DFT results

| compound | space group | system | theory | atomic volume [A^3/atom] | lab value |
|---|---|---|---|---|---|
| InGaAl2Sb4 | Cm | - | GGA-PBE | 31.6 | - |
| PbNi<sub>3</sub>Sn<sub>4</sub>O<sub>12</sub> | Im-3 | - | PBE+U | 12.0 | - |
| hafnium orthosilicate | Fmmm | - | MACE-MPA-0 (machine-learned potential) | 24.0 | HfSiO4 (I41/amd): volume = 10.73 Å³/atom (diffraction) |
| In2GaAlN4 | P3m1 | +1% biaxial strain in the (0001) plane | GFN1-xTB (tight binding) | 15.2 | - |
| HfTaN<sub>2</sub> | C2 | - | SevenNet-0 (machine-learned potential) | 11.3 | - |
| Ti3MoSi3Ge | Pm | -3% uniaxial strain along [100] | r²SCAN | 14.5 | - |
| TiMoB<sub>4</sub> | Pmmm | - | MACE-MPA-0 (machine-learned potential) | 8.7 | - |
| PtPd<sub>2</sub>NiSi<sub>4</sub> | P4mm | -1.2% equibiaxial strain in (001) | MACE-MPA-0 (machine-learned potential) | 13.5 | - |
| cadmium(II) telluride | - | - | bond-order (force field) | 34.1 | volume = 34.01 Å³/atom (diffraction) |
| LiNaO | P4/nmm | -1.6% biaxial strain in the (001) plane | WC | 10.1 | - |
| Mn2CoNiGe2 | P-6m2 | - | rev-vdW-DF2 | 12.2 | - |
| C15 Mg2La | Fd-3m | - | r²SCAN | 28.2 | volume = 28.49 Å³/atom (295 K, diffraction) |
| RhCo | P4/mmm | - | MACE-MPA-0 (machine-learned potential) | 12.8 | - |
| Pb<sub>2</sub>TiHfO<sub>6</sub> | P4/mmm | - | WC | 13.1 | - |
| Cd2SSe | Pmn21 | - | revPBE | 28.9 | - |
| yttrium orthoniobate | P2<sub>1</sub>/c | +1.2% equibiaxial strain in (001) | MACE-MPA-0 (machine-learned potential) | 13.8 | unstrained YNbO4 (C2/c): volume = 12.22 Å³/atom (diffraction) |